First-principles data

## PtAgGa2 [Pmc21]
SevenNet-l3i5 (machine-learned potential) results
volume: 17.8 Å³ per atom

## PtSeO3 [P21/m]
r2SCAN+rVV10 results
volume: 14.5 Å³ per atom

## orthorhombic Sr₂Ga₃ [Fdd2, No. 43]
PBEsol results
volume: 25.4 Å³ per atom

## tetragonal AgRa₂ReS₂O₄ [I4/mmm, No. 139]
OFR2 results
volume: 19.4 Å³ per atom

## Ta6FeAl2 [P-62m]
SevenNet-l3i5 (machine-learned potential) results
volume: 17.2 Å³ per atom

## monoclinic thallous thiocarbonate [C2/c, No. 15]
PBEsol results
volume: 23.6 Å³ per atom

## monoclinic germanium(IV) oxide [C2/m, No. 12]
MACE-MPA-0 (machine-learned potential) results
volume: 10.3 Å³ per atom
lab value: GeO2 (P42/mnm): volume 9.26 Å³/atom (diffraction)

## orthorhombic AgAl₃ [Pmmn, No. 59]
PET-OMAD-S (machine-learned potential) results
volume: 16.2 Å³ per atom

## Sr2Sn2ZnCdSb4 [Cm]
r2SCAN results
volume: 30.7 Å³ per atom

## triclinic Sn₂PbGe₂STe₄ [P1, No. 1]
r2SCAN results
volume: 31.0 Å³ per atom

## trigonal Ba₃Nb₂TiO₉ [P3̄m1, No. 164]
SevenNet-l3i5 (machine-learned potential) results
volume: 14.0 Å³ per atom

## DyCuOSe [P4/nmm]
r2SCAN results
remark: not the ground state
volume: 16.5 Å³ per atom

## Mg3Zr4 [P63/m]
r2SCAN+rVV10 results
volume: 22.5 Å³ per atom

## triclinic TlInAs₂P₄Se₁₂ [P1, No. 1]
r2SCAN results
volume: 27.9 Å³ per atom

## monoclinic GaAlPSb [Cm, No. 8]
PBEsol results
volume: 24.3 Å³ per atom

## monoclinic Li₂Mg₄Ni₂Ag [Cm, No. 8]
MACE-MPA-0 (machine-learned potential) results
volume: 16.5 Å³ per atom